Calculated properties

Formula  Symmetry  System  Method  Remark  Theoretical band gap Eg [eV]  experimental value
tetragonal SiS2  -  +1.6% biaxial strain in the (001) plane  evGW0@r²SCAN  -  4.94  -
rhombohedral LaGaO3  No. 167  -2% uniaxial strain along [0001]  HSE  -  5.49  unstrained LaGaO3 (Pnma): band gap = 4.4 eV
SrRu2O6  P-31m  +2.25% shear strain between [1-100] and [0001]  HSE  doubtful: the cell isn't fully relaxed  0.00  unstrained SrRu2O6 (P-31m): band gap = 0.4 eV (single crystal, 10 K, Ru L3 RIXS)
CaMg2H6  P4/mmm  +1.6% biaxial strain in the (110) plane  DD-RSH-CAM  -  4.62  -
V2PtSi2  No. 71  -  HSE  -  0.00  -
KLuO2  No. 194  +4.5% shear strain between [1-100] and [11-20]  HSE  -  5.26  -
Zr2NbC  No. 187  -  DFT-LDA  -  0.00  -
Mn2Fe2In3Ga  Fmmm  -  MS-PBEl  not the ground state  0.00  -
SrPt2ZnCd  No. 119  on the lattice of SrPt2ZnIn  GGA-PBEsol  -  0.00  -
SnZnSe2  No. 59  -  DFT-LDA  -  0.00  -
double perovskite Sr2AlTaO6  No. 225  -  HSEsol  -  5.08  -
Ti2Ru2NiCuAl2  P-4m2  -  GGA-PBEsol  -  0.00  -